Simulation summary

SrIr2As2 (I4/mmm) by AM05 (remark: without LO-TO splitting) → ω$_{max}$(Γ) 267 1/cm
Ga2AlBP4 (P-42m), on the lattice of Ga2AlBAs4 by r2SCAN meta-GGA (remark: without LO-TO splitting) → ω$_{max}$(Γ) 489 1/cm
ordered Ga$_{0.25}$Al$_{0.75}$As$_{0.25}$Sb$_{0.75}$ (P3m1), +1.2% uniaxial deformation along [0001] by PET-OMAD-S (machine-learned potential) (remark: without LO-TO splitting) → ω$_{max}$(Γ) 337 1/cm
Mo8Al3B (P422) by HSE06 hybrid DFT (remark: without LO-TO splitting) → ω$_{max}$(Γ) 562 1/cm
Al$_2$CuW$_3$ (P2/m) by DFT (PBEsol) (remark: without LO-TO splitting) → ω$_{max}$(Γ) 347 1/cm
GaSeF (P2$_1$/m) by r2SCAN+D3(BJ) (remark: without LO-TO splitting) → ω$_{max}$(Γ) 642 1/cm
Sc$_3$Te (Cmcm) by DFT (PBEsol) (remark: without LO-TO splitting) → ω$_{max}$(Γ) 247 1/cm
AuW (Cmme) by DFT (PBEsol) (remark: without LO-TO splitting) → ω$_{max}$(Γ) 187 1/cm
PtMgO$_3$ (Cmcm) by GAM (remark: without LO-TO splitting) → ω$_{max}$(Γ) 624 1/cm
PdSe2 (P21/c), at 2 GPa by PET-OMat-S (machine-learned potential) (remark: without LO-TO splitting) → ω$_{max}$(Γ) 212 1/cm [measured: PdSe2 (orthorhombic puckered pentagonal layered, Pbca) at ambient pressure: highest zone-centre phonon = 271.5 cm⁻¹ (300 K, Raman)]
HgZn3Se4 (P-43m) by HSE06 hybrid DFT (remark: without LO-TO splitting) → ω$_{max}$(Γ) 204 1/cm
InSc$_2$La$_2$N$_5$ (R3m) by DFT (PBEsol) (remark: without LO-TO splitting) → ω$_{max}$(Γ) 547 1/cm
ordered Hg$_{0.8}$Zn$_{0.2}$Se$_{0.4}$Te$_{0.6}$ (Imm2) by SOGGA (remark: without LO-TO splitting) → ω$_{max}$(Γ) 183 1/cm
Au$_3$SF$_2$ (Immm), +2.4% strain along the [100] axis, no transverse cell relaxation by r2SCAN+D3(BJ) (remark: without LO-TO splitting) → ω$_{max}$(Γ) 343 1/cm
Ta2NbWRu2 (Cmmm) by DFT (PBEsol) (remark: without LO-TO splitting) → ω$_{max}$(Γ) 241 1/cm
In$_4$As$_2$NP (Cm) by r2SCAN meta-GGA (remark: without LO-TO splitting) → ω$_{max}$(Γ) 458 1/cm
HfZrTi2S8 (P3m1), -2% uniaxial strain along [11-20] by r2SCAN+D3(BJ) (remark: without LO-TO splitting) → ω$_{max}$(Γ) 385 1/cm
IrCdF$_6$ (R$\bar{3}$) by HISS (remark: without LO-TO splitting) → ω$_{max}$(Γ) 677 1/cm
Bi$_3$Zn$_3$MgCs (Pmm2) by MACE-MPA-0 (machine-learned potential) (remark: without LO-TO splitting) → ω$_{max}$(Γ) 210 1/cm
H$_3$OBr (R3m) by DFT-LDA (remark: doubtful: it relaxed to a cell whose proportions differ from the given one's by over 8%; without LO-TO splitting) → ω$_{max}$(Γ) 2870 1/cm
Rb2ZnSnTe4 (I-42m) by DFT (PBEsol) (remark: without LO-TO splitting) → ω$_{max}$(Γ) 196 1/cm
SnV$_4$Te$_8$ (F$\bar{4}$3m) by SevenNet-l3i5 (machine-learned potential) (remark: without LO-TO splitting) → ω$_{max}$(Γ) 244 1/cm
Cu$_2$SiS$_3$ (Cmc2$_1$), +1% uniaxial deformation along [100] by r2SCAN meta-GGA (remark: without LO-TO splitting) → ω$_{max}$(Γ) 550 1/cm
HfIr3 (Pm-3m), +1.5% shear strain between [001] and [110] by HISS (remark: without LO-TO splitting) → ω$_{max}$(Γ) 190 1/cm
hcp Ru (P63/mmc) by EAM (force field) (remark: without LO-TO splitting) → ω$_{max}$(Γ) 318 1/cm
LaRhGe3 (I4mm), on the lattice of LaCoGe3 by DFT (PBEsol) (remark: without LO-TO splitting) → ω$_{max}$(Γ) 296 1/cm [measured: unstrained LaRhGe3 (body-centred tetragonal, non-centrosymmetric, I4mm): highest zone-centre phonon = 267.1 cm⁻¹ (single crystal, 10 K, Raman scattering)]
tetragonal ordered Cs0.5RbK0.5S (P-4m2, no. 115), +3.6% uniaxial strain along [100] by DFT (PBEsol) (remark: without LO-TO splitting) → ω$_{max}$(Γ) 176 1/cm
AlRe$_2$ (I4/mmm) by MACE-MPA-0 (machine-learned potential) (remark: without LO-TO splitting) → ω$_{max}$(Γ) 235 1/cm
Ag$_2$CaGe$_2$ (I4/mmm), +2% uniaxial deformation along [110] by HSE06 hybrid DFT (remark: without LO-TO splitting) → ω$_{max}$(Γ) 262 1/cm
ordered Hg$_{0.2}$Zn$_{0.8}$Te (R3m) by Stillinger-Weber (force field) (remark: without LO-TO splitting) → ω$_{max}$(Γ) 275 1/cm
CuPtMg$_4$ (I422) by BLYP (remark: without LO-TO splitting) → ω$_{max}$(Γ) 277 1/cm
Al$_2$CuNi (I$\bar{4}$m2) by HSEsol (remark: without LO-TO splitting) → ω$_{max}$(Γ) 406 1/cm